Simulation summary

formula; space group; system; functional; remark; result; measured
Pb2MgS2Se; P-3m1; +3% biaxial strain in the (0001) plane; SevenNet-l3i5 (machine-learned potential); -; lowest optical phonon at the zone centre (negative if imaginary) 37.91 cm⁻¹; -
ordered Zr0.25Ti0.75O2; Immm; +2% biaxial strain in the (001) plane, other dimensions held; PET-OMat-S (machine-learned potential); -; "energy relative to the unstrained cell 15.74 meV/atom; mean in-plane stress, positive in tension 10.65 GPa"; -
Al3 Co1 Rh4; P3m1; -; PET-OMat-S (machine-learned potential); -; "shear modulus (Hill average) 88.40 GPa; Young's modulus (Hill average) 227.1 GPa; elastic constant C11 287.8 GPa; elastic constant C12 99.80 GPa; elastic constant C13 113.7 GPa; elastic constant C33 363.7 GPa"; -
CsCl-type RbBr; Pm-3m; +1.5% uniaxial strain along [110]; DFT (PBEsol); doubtful; hole mass (harmonic mean over directions) 1.100 m_e; -
Mn6AuGaC2; P4/mmm; -0.5% biaxial strain in the (100) plane; DFT (PBE); -; net moment 1.43 μB/atom; -
Cd2 Mg1 O4 Zn1; P3m1; -4.5% biaxial strain in the (0001) plane, other dimensions held; DFT (PBEsol); -; "mean distance to the nearest neighbour 1.987 Å; shortest distance from O to its first shell of neighbours 1.892 Å; longest distance from O to its first shell of neighbours 2.135 Å"; -
Ca2 O7 Ta2; Fd-3m; -; revPBE; -; calculated smallest direct gap 2.451 eV; -
Cs4 F12 Hg1 Mn3; R-3m; -; PBE+U; -; volume 19.4 Å³/atom; -
HfSnSi2O8; I-4m2; -1.5% biaxial strain in the (001) plane; DFT (PBEsol); -; "lattice constant a 6.443 Å; lattice constant c 6.076 Å; density 6.339 g/cm³; mean distance to the nearest neighbour 1.704 Å; shortest distance from Hf to its first shell of neighbours 2.059 Å; longest distance from Hf to its first shell of neighbours 2.257 Å"; -
hexagonal La2O2S; P-3m1; +2.4% biaxial strain in the (10-10) plane; SevenNet-0 (machine-learned potential); -; "energy relative to the unstrained cell 9.962 meV/atom; mean in-plane stress, positive in tension 3.280 GPa"; -
As2 Pb1 Si1; R3m; -; DFT (PBE); -; volume 28.8 Å³/atom; -
MoSb; P-6m2; -; PW91; -; "density of states within about 0.2 eV of the Fermi level 0.471 states/eV per atom; mean Fermi velocity 5.341 10⁵ m/s"; -
Co2 Fe5 Pd3; P4/mmm; -; rev-vdW-DF2; -; calculated band gap 0.00 eV; -
CsPbClI2; Pmmm; at 2 GPa; WC; -; hole mass (harmonic mean over directions) 0.359 m_e; -
Nb; -; -; PW91; -; volume 18.0 Å³/atom; volume 18.56 Å³/atom (diffraction)
Lu2AlAs3; P-6m2; -; PET-MAD-S 1.6 (machine-learned potential); -; "elastic constant C11 149.4 GPa; elastic constant C12 43.69 GPa; elastic constant C13 39.19 GPa; elastic constant C33 200.2 GPa; elastic constant C44 -122.5 GPa"; -
Al1 As2 Ga1 In2 P2; Pm; -; GW (G0W0@PBE); -; calculated band gap 1.05 eV; -
Lu3 N1 Te3; P-62m; -; PET-OMat-S (machine-learned potential); without LO-TO splitting; top optical phonon 665 cm-1; -
B4 Cd3 Ni3 O12; R3; -; PBE+U; -; largest spin moment on one atom 1.810 μB; -
Ni2AlSb; P4mm; -1.5% biaxial strain in the (100) plane; MACE-MPA-0 (machine-learned potential); -; volume 14.9 Å³/atom; -
Co2 Fe3 Rh1; Pmma; +1.6% uniaxial strain along [001]; DFT (PBE); -; net moment 2.19 μB/atom; -
ZnSiO3; R3c; -; PET-OMat-S (machine-learned potential); without LO-TO splitting; top optical phonon 790 cm-1; -
Hf2 S2 Se1 Te1; P3m1; -; DFT-LDA; doubtful: it includes the strain energy of another functional's geometry; energy of formation -1.20 eV/atom; -
RhCu2Al3; Fmm2; at 10 GPa; SCAN; -; density of states within about 0.2 eV of the Fermi level 0.245 states/eV per atom; -